Crystal	Symmetry	Case	Method	Calculated band-gap energy [eV]	measured
Al6PAs4Sb	Pmm2	on the lattice of Ga6PAs4Sb	HSE	1.65	-
alpha-silver aluminium oxide	-	-0.8% biaxial strain in the (0001) plane	r2SCAN+D3(BJ)	1.85	unstrained AgAlO2 (3-layer polytype, R-3m): band gap = 3.2 eV (powder, diffuse reflectance)
ordered Ga$_{0.25}$Al$_{0.75}$N	P3m1	at 20 GPa	vdW-DF3-opt2	3.88	Ga0.25Al0.75N (alloy, wurtzite, P63mc): band gap = 5.25 eV (film, 300 K, deep-UV photoluminescence)
sodium hexafluoroniobate(V) (NaNbF$_{6}$)	Fm$\bar{3}$m	-	GW (G0W0@HSE06)	11.06	-
RbAg2YCl6	R-3	-	evGW@r2SCAN	6.46	-
diindium trioxide (In$_{2}$O$_{3}$)	C2/m	-1.5% uniaxial strain along [100]	r²SCAN	1.25	unstrained In2O3 (cubic, Ia-3): band gap = 2.8 eV (direct)
AgCsF$_{4}$Rb$_{2}$	Imm2	-	HSE	3.99	-
IrLiSe2	P-3m1	-	HSE	1.68	-